Computed values

Calculations on diruthenium trisilicide in P3̄m1 with PET-OMat-S (machine-learned potential) yield a volume of 14.2 Å³/atom. In the lab, Ru2Si3 (P-4c2) shows a volume of 13.47 Å³/atom (diffraction).